* aluminum trihydride (Immm): DFT-LDA energy of formation -0.09 eV/atom; vs expt.: AlH3 (R-3c): formation enthalpy -11.4 kJ/mol (by calorimetry)
* Gd6TeO12 (R-3): PBEsol+SOC net moment 2.20 μB/atom
* Ag₂GeIn₂O₆ (C2/m): DFT (PBEsol) hole mass (harmonic mean over directions) 1.685 m_e, shear modulus (Hill average) 30.04 GPa, Young's modulus (Hill average) 81.34 GPa, Poisson's ratio (Hill average) 0.354, longitudinal speed of sound in a polycrystal 4.568 km/s, transverse speed of sound in a polycrystal 2.173 km/s
* Ca₂GaInN₂ (P4mm): DFT (PBEsol) density of states within about 0.2 eV of the Fermi level 0.140 states/eV per atom, shear modulus (Hill average) 51.02 GPa, Young's modulus (Hill average) 126.4 GPa, elastic constant C11 135.0 GPa, elastic constant C12 46.85 GPa, elastic constant C13 43.61 GPa
* Ga₄Pb (I4/m): DFT (PBEsol) (remark: without LO-TO splitting) top optical phonon 159 cm-1
* 3R-CuInO₂: PET-OMAD-S (machine-learned potential) volume 13.7 Å³/atom; vs expt.: volume 13.60 Å³/atom (diffraction)
* AgPd₂W (P4/mmm), under biaxial strain of -0.75% in the (001) plane: MACE-MPA-0 (machine-learned potential) lowest optical phonon at the zone centre (negative if imaginary) 77.66 cm⁻¹
* CoGa₂V (P4/mmm): HISS volume 12.4 Å³/atom
* B3 beryllium selenide, under biaxial strain of -1.5% in the (001) plane: DFT-LDA volume 16.2 Å³/atom
* Cl₂Se₂Ti (P1̄), constrained to the ZrSe₂Cl₂ lattice: rVV10 lowest optical phonon at the zone centre (negative if imaginary) 55.91 cm⁻¹
* Al₃As₂InSb₂ (R3m), under biaxial strain of -3% in the (0001) plane: r²SCAN+SOC volume 26.3 Å³/atom
* MgHfN2 (R-3m): DFT (PBEsol) energy of formation -1.63 eV/atom
* HfMoCN (P31m): DFT (PBEsol) volume 11.7 Å³/atom
* BaCa₂P₂ (P3̄m1), uniaxial strain ε = +3% along [112̄0]: rev-vdW-DF2 volume 31.2 Å³/atom
* CrCuPdPt (F222): optPBE-vdW density of states within about 0.4 eV of the Fermi level 0.809 states/eV per atom, spin polarisation near the Fermi level 52.68 %, largest spin moment on one atom 2.697 μB
* CdSe₃Zn₂ (P3m1), at p = 4.5 GPa: GW (G₀W₀@r²SCAN) theoretical smallest direct gap 2.174 eV